Calculated properties

## Li2TaNbO6 [R3], neutral O interstitial, 40-atom cell, from the pure elements
GGA-PBE results
energy of formation: 1.76 eV

## face-centered cubic ruthenium, (111) surface plane, 6.5 Å film
GGA-PBE results
D(E) averaged from about 0.2 eV below to about 0.2 eV above E_F: 1.001 states/eV per atom

## EuZn2P2 [P-3m1], (11-20) surface plane, 6.0 Å film
GGA-PBEsol results
γ_surf: 0.94 J m⁻²

## Ba2LaCu2TlO7 [Pmm2], neutral point defect V_O (site 4 of 4), 26-atom cell
GGA-PBEsol results
D(E) averaged from about 0.4 eV below to about 0.4 eV above E_F: 0.209 states/eV per atom

## face-centered cubic silver, (001) surface plane, 14.2 Å film
GGA-PBEsol results
⟨d_NN⟩: 2.852 Å
extent of the slab's atomic coordinates along the surface normal: 12.14 Å
minimum interatomic distance: 2.843 Å

## GaSe (gallium selenide) [P63/mmc], (11-20) surface plane, 9.6 Å film
GGA-PBE results
⟨d_NN⟩: 2.693 Å
extent of the slab's atomic coordinates along the surface normal: 7.634 Å
minimum interatomic distance: 2.551 Å

## Sn2SiS4 [P21/c], point defect Au_Sn (3-fold site), 1 in 8
LDA results
total magnetic moment per cell: 0.969 μB
largest atomic spin magnetic moment: 0.226 μB

## AlInPSb [Cm]
mBJ results
electron effective mass: 0.13 m_e

## Hf2ZrTiO8 [I-4]
PW91 results
calculated E_gap: 3.46 eV

## AgCuO [P4322], (100) surface plane, 4.4 Å film
optB88-vdW results
electron affinity χ: 5.15 eV

## 2H-aluminum phosphide, (10-10) surface plane, 6.7 Å film
HSE06@PBE results
VBM depth below vacuum: 6.24 eV

## chalcopyrite zinc tin phosphide [I-42d], (110) surface plane, 8.0 Å film
GGA-PBEsol results
⟨d_NN⟩: 2.376 Å
extent of the slab's atomic coordinates along the surface normal: 6.454 Å
minimum interatomic distance: 2.310 Å

## YTaO4 (yttrium tantalate) [P21/c], (001) surface plane, 11.3 Å film
GGA-PBE results
electron affinity χ: 2.28 eV

## In3Al2P5 [Cm], neutral point defect V_Al (site 1 of 2), 30-atom cell, from the pure elements
SevenNet-0 (machine-learned potential) results
energy of formation: 3.60 eV

## TaMoC2 [P-6m2]
r²SCAN results
atomic volume: 10.9 Å^3/atom

## MnP-type PdSi [Pnma]
GGA-PBEsol results
atomic volume: 14.5 Å^3/atom
lab value: volume = 14.65 Å³/atom (diffraction)